Simulation summary

- HgAsP (R3m, No. 160): MACE-MPA-0 (machine-learned potential) polycrystalline shear modulus in the Voigt-Reuss-Hill approximation 10.12 GPa, Young's modulus (Voigt–Reuss–Hill average) 26.21 GPa, second-order elastic constant C11 77.69 GPa, second-order elastic constant C12 30.86 GPa, second-order elastic constant C13 10.40 GPa, second-order elastic constant C33 12.58 GPa
- alpha-Ti: PBEsol+DMFT largest screened d-shell local moment in the paramagnetic phase 0.166 μB, maximum instantaneous local moment of a d shell 1.680 μB, m*/m_band 1.214
- VWBC (Pmn21, No. 31), superlattice with a 1 + 1 repeat: SCAN (remark: doubtful: it includes the strain energy of another functional's geometry) ΔHf -0.01 eV atom⁻¹
- yttrium bismuth indium oxide YBiIn2O6 (P-6m2, No. 187), superlattice with a 2 + 2 repeat: DFT-LDA (remark: doubtful: it includes the strain energy of another functional's geometry) ΔHf -2.29 eV atom⁻¹
- PtGeTe (P213, No. 198): PET-MAD-S 1.6 (machine-learned potential) volume 20.8 Å³ per atom
- MoSi2-type Au2Al (I4/mmm, No. 139): DFT (PBEsol) mean density of states in a window of roughly ±0.4 eV centred on EF 0.238 states/eV per atom, polycrystalline shear modulus in the Voigt-Reuss-Hill approximation 31.13 GPa, Young's modulus (Voigt–Reuss–Hill average) 87.50 GPa, second-order elastic constant C11 165.6 GPa, second-order elastic constant C12 140.9 GPa, second-order elastic constant C13 143.0 GPa
- titanium vanadium boride TiVB2 (Amm2, No. 38), superlattice with a 1 + 1 repeat: r2SCAN meta-GGA mean density of states in a window of roughly ±0.4 eV centred on EF 0.420 states/eV per atom
- Li2Nb2FeRuPb2 (P-4m2), 2 + 2 superlattice: SevenNet-0+D3(BJ) (machine-learned potential) ΔHf 0.04 eV atom⁻¹
- AlB2-type MgB2 (P6/mmm, No. 191): CHGNet 0.3.0 (machine-learned potential) volume 9.6 Å³ per atom [experimental value: volume 9.68 Å³/atom (diffraction)]
- InGa2AsPSb (Pmn21, No. 31), superlattice with a 2 + 2 repeat: DFT (PBEsol) ΔHf -0.19 eV atom⁻¹
- Cs3Rb3TeSe5 (P31m, No. 157), superlattice with a 1 + 1 repeat: PET-OMat-S+D3(BJ) (machine-learned potential) max. Γ phonon freq. (computed cell) 238.9 cm⁻¹
- Ru2BC (P-6m2, No. 187), superlattice with a 1 + 1 repeat: HSE06 hybrid DFT (remark: doubtful: it includes the strain energy of another functional's geometry) ΔHf -0.01 eV atom⁻¹
- Sc-Cu-Zn-Al compound Sc4Cu2ZnAl (R-3m, No. 166): DFT (PBEsol) ΔHf -0.33 eV atom⁻¹
- Mg-Zr-Co-Ni compound MgZrCo2Ni2 (P-4m2, No. 115), superlattice with a 2 + 2 repeat: PET-OMat-S (machine-learned potential) volume 13.4 Å³ per atom
- V-Mo-Ni compound VMoNi4 (Pmmn, No. 59), superlattice with a 2 + 2 repeat: r2SCAN+rVV10 volume 11.5 Å³ per atom
- CoNi4Ir7 (Cmmm): MACE-MPA-0 (machine-learned potential) ΔHf 0.03 eV atom⁻¹
- RbCs2Cu3P2 (R-3m): HSE06 hybrid DFT (remark: doubtful) average electron effective mass 0.55 m_0
- Zr-Ti-Mn-Rh compound Zr2Ti2Mn3Rh (P4mm, No. 99), superlattice with a 2 + 2 repeat: PBEsol+DMFT (remark: doubtful: the result may owe much to the strain of another method's geometry) largest screened d-shell local moment in the paramagnetic phase 2.763 μB, maximum instantaneous local moment of a d shell 3.167 μB
- HgZn2SeTe2 (C222, No. 21): optB88-vdW mean density of states in a window of roughly ±0.4 eV centred on EF 0.055 states/eV per atom
- ordered Mo0.5W0.5O3 (P3, No. 143), superlattice with a 1 + 1 repeat: PET-MAD-S 1.6 (machine-learned potential) elastic Debye temperature θD 432.9 K
- Ca2Mg2TaNbN6 (C2, No. 5), superlattice with a 1 + 1 repeat: HSE06 hybrid DFT mean interatomic distance between niobium and its 5 nearest neighbouring atoms 2.062 angstrom, mean interatomic distance between tantalum and its 5 nearest neighbouring atoms 2.036 angstrom
- CsGeClBr2 (P4mm): TM orientationally averaged effective hole mass (harmonic average) 0.074 m_0
- Ta-Rh-Ni compound TaRh2Ni (Amm2, No. 38): r2SCAN-L (remark: doubtful: the average over energy may be far from the value at the Fermi level itself, and can even change the other way) mean density of states in a window of roughly ±0.4 eV centred on EF 0.722 states/eV per atom
- Mg2Cd2SSe3 (Cm, No. 8): HLE16 orientationally averaged effective hole mass (harmonic average) 0.648 m_0